Calculated properties

With rev-vdW-DF2, we obtain for antimony(III) selenide (Sb$_2$Se$_3$) (Pnma) a computed direct band gap of 0.766 eV. In the lab, it shows a smallest direct gap of 1.17 eV (orthorhombic, 298 K).
Calculations on boron nitride (BN) (P$\bar{6}$m2) with rev-vdW-DF2 yield a computed direct band gap of 4.402 eV. As measured, BN (hexagonal (layered), P63/mmc) has a smallest direct gap of 6.42 eV (film, 300 K, photocurrent excitation spectroscopy).
With HSE06@PBE, we obtain for a (100)-oriented film of silicon(IV) oxide (SiO$_2$) (thickness ≈ 10 Å, S substituted for the outermost O) a computed direct band gap of 2.681 eV.
Calculations on TiSiO4 (Cmmm) with HSE06 yield a computed direct band gap of 2.607 eV.